Simulation summary

## CSe2 (Pbcn)
r2SCAN+D3(BJ) results
volume: 29.6 A^3/atom

## C₁₂H₈AgN₅O₃ (C2, No. 5), at 4 GPa
MACE-MPA-0+D3(BJ) (machine-learned potential) results
remark: doubtful: it relaxed to a cell whose proportions differ from the given one's by over 8%
volume: 9.9 A^3/atom
measured: C12H8AgN5O3 (C2) at ambient pressure: volume 11.46 Å³/atom (293 K, diffraction)

## Ru₁₂Mo (Im3̄, No. 204)
DFT (r2SCAN) results
volume: 14.2 A^3/atom

## MgZnSe2 (I-42d)
MACE-MPA-0 (machine-learned potential) results
volume: 25.4 A^3/atom